{"compound": "LiZnP", "system": "(110) film, about 8 Å thick, with Ag for the outermost Li", "method": "HSE06@PBE", "calculated smallest direct gap [eV]": 1.178}
{"compound": "silver antimony telluride (AgSbTe2)", "space_group": "R-3m", "system": "(11-20) face, 8.6 Å thick film", "method": "PBEsol", "work function Φ [eV]": 4.39}
{"compound": "hexagonal cadmium sulfide", "system": "(11-20) face, 12.4 Å thick film", "method": "PBE", "calculated smallest direct gap [eV]": 1.703, "experiment": "bulk CdS (P63mc): band gap = 2.42 eV"}
{"compound": "H1 Mo1 P1", "space_group": "P-6m2", "system": "(11-20) face, 9.1 Å thick film", "method": "CHGNet 0.3.0 (machine-learned potential)", "specific surface energy [J m-2]": 1.01}
{"compound": "ZrTiSe4", "space_group": "P2/m", "system": "sheet, 1 layer", "method": "PET-OMAD-S (machine-learned potential)", "remark": "doubtful: it includes the strain energy of another functional's geometry", "enthalpy of formation [eV/atom]": -1.20}
{"compound": "Ge2 S2 Se1 Sn2 Te1", "space_group": "Pm", "method": "rev-vdW-DF2", "crystallographic density Dx [g cm⁻³]": 5.233, "mean nearest-neighbor separation [angstrom]": 2.593, "unit cell dimension a [angstrom]": 4.650, "lattice parameter b [angstrom]": 3.991, "c [angstrom]": 11.17, "cell angle beta (conventional cell) [°]": 90.18}
{"compound": "Sn2CGe", "space_group": "P-4m2", "system": "neutral Sn-on-Ge antisite, 32-atom cell", "method": "PBEsol", "density of states N(E) averaged over approximately EF ± 0.4 eV [states/eV per atom]": 0.231}
{"compound": "As3 Ga5 P2", "space_group": "R3m", "system": "(11-20) face, 3.9 Å thick film", "method": "PBE", "ionization energy [eV]": 5.24}
{"compound": "Ga1 Lu1 O3", "space_group": "R3c", "method": "r2SCAN", "bulk elastic modulus [GPa]": 162}
{"compound": "Ga1 H3 Zr1", "space_group": "Cmcm", "system": "(001) face, 10.9 Å thick film", "method": "LDA", "remark": "doubtful: it includes the strain energy of another functional's geometry", "specific surface energy [J m-2]": 0.85}
{"compound": "As3 Ba2 Bi1 Pd4", "space_group": "I4mm", "method": "r2SCAN", "density of states N(E) averaged over approximately EF ± 0.4 eV [states/eV per atom]": 0.514}
{"compound": "InGa3As2Sb2", "space_group": "Amm2", "system": "neutral As-on-Sb antisite (next to 4 Ga), 32-atom cell, from the pure elements", "method": "PBE", "energy of formation [eV]": -0.17}
{"compound": "face-centered cubic gold", "system": "(111) face, 4.7 Å thick film", "method": "MS2", "specific surface energy [J m-2]": 1.02, "experiment": "Au (Fm-3m): mean surface energy = 1.35 J/m² (solid-vapor interface)"}
{"compound": "B1 N2 Na3", "space_group": "P2_1/c", "system": "neutral B monovacancy, 24-atom cell, μi = μi(pure element)", "method": "revPBE", "remark": "doubtful: it includes the strain energy of another functional's geometry", "energy of formation [eV]": 4.72}
{"compound": "Pd5 Ti3", "space_group": "P4/mmm", "method": "PW91", "density of states N(E) averaged over approximately EF ± 0.4 eV [states/eV per atom]": 0.820}
{"compound": "Al1 In1 O6 Sc2", "space_group": "R3", "method": "PW91", "reciprocal of the direction-averaged inverse hole effective mass [m₀]": 1.820, "enthalpy of mixing ΔH_mix from the R32 end members InScO3 and AlScO3 [meV/atom]": -7.591}
{"compound": "S2 Te2 V1 W1", "space_group": "P-6m2", "system": "Sb substitutional on Te, with 12.5% antimony", "method": "PBE+D3(BJ)", "density of states N(E) averaged over approximately EF ± 0.4 eV [states/eV per atom]": 0.480, "spin polarization near the Fermi level [%]": -2.97, "net spin magnetization integrated over the cell [Bohr magnetons]": 0.542, "largest on-site spin moment [Bohr magnetons]": 0.376}
{"compound": "orthorhombic magnesium silicon nitride", "space_group": "Pna2_1", "system": "(010) face, 16.2 Å thick film", "method": "HSE06@PBE", "calculated energy band gap [eV]": 4.37, "experiment": "bulk MgSiN2 (Pna21): band gap = 5.6 eV (X-ray emission and absorption)"}
{"compound": "Ge1 O8 Si2 Sn1", "space_group": "P1", "method": "PBE+D3(BJ)", "electron effective mass [m₀]": 0.69}
{"compound": "Pt1 Rh1", "space_group": "P4/mmm", "system": "(101) face, 15.8 Å thick film", "method": "r²SCAN+SOC", "density of states N(E) averaged over approximately EF ± 0.2 eV [states/eV per atom]": 1.685}
{"compound": "Cr1 Se4 W1", "space_group": "P-6m2", "system": "neutral Se monovacancy (next to 3 Cr), 24 atoms per supercell", "method": "rev-vdW-DF2", "remark": "doubtful", "calculated ε(lowest unoccupied) − ε(highest occupied) [eV]": 0.000}
{"compound": "iridium ditelluride (IrTe2)", "space_group": "C2/m", "method": "PBE", "density of states N(E) averaged over approximately EF ± 0.2 eV [states/eV per atom]": 0.195}
{"compound": "Au1 Cu1 In8", "space_group": "C222", "system": "(010) face, 17.9 Å thick film", "method": "PBE", "mean nearest-neighbor separation [angstrom]": 2.800, "film thickness t from the outermost nuclear positions [angstrom]": 15.05, "minimum atomic pair distance r_min [angstrom]": 2.783}
{"compound": "Hf2 O13 Pb4 Sb2", "space_group": "Imm2", "method": "PBE", "calculated energy band gap [eV]": 1.47}
{"compound": "rock-salt NaCl", "space_group": "Fm-3m", "system": "neutral Cl vacancy, 32-atom cell", "method": "PBE", "net spin magnetization integrated over the cell [Bohr magnetons]": 1, "largest on-site spin moment [Bohr magnetons]": 0.123}
{"compound": "Au1 Li1 Sn1", "space_group": "P6_3/mmc", "system": "(10-10) face, 16.4 Å thick film", "method": "PBE", "density of states N(E) averaged over approximately EF ± 0.2 eV [states/eV per atom]": 0.308}
{"compound": "Ga5 In1 S1 Se3 Te2", "system": "freestanding sheet", "method": "HSE06@PBE", "remark": "doubtful", "electron affinity [eV]": 3.46}
{"compound": "S3 Sn1 Sr1", "space_group": "Pnma", "system": "(010) face, 7.7 Å thick film", "method": "MACE-MPA-0 (machine-learned potential)", "specific surface energy [J m-2]": 0.39}
{"compound": "Pt1 Se4 Sn1", "space_group": "P2/c", "system": "freestanding sheet, 1 monolayer", "method": "HSE06", "ionization energy [eV]": 6.44}
{"compound": "B1 aluminum nitride", "method": "PBE", "bulk elastic modulus [GPa]": 250, "experiment": "bulk modulus = 221 GPa (rock-salt, high-pressure phase, zero-pressure value, energy-dispersive XRD)"}
{"compound": "PdAu", "space_group": "R-3m", "system": "under -0.5% of biaxial strain in the (0001) plane ({111} on the underlying cubic axes)", "method": "PBEsol", "remark": "doubtful", "density of states N(E) averaged over approximately EF ± 0.4 eV [states/eV per atom]": 0.653}
{"compound": "Ge2 Hf3", "space_group": "P4/mbm", "system": "neutral Hf monovacancy (6-fold site), 30 atoms per supercell", "method": "r2SCAN", "density of states N(E) averaged over approximately EF ± 0.4 eV [states/eV per atom]": 0.595}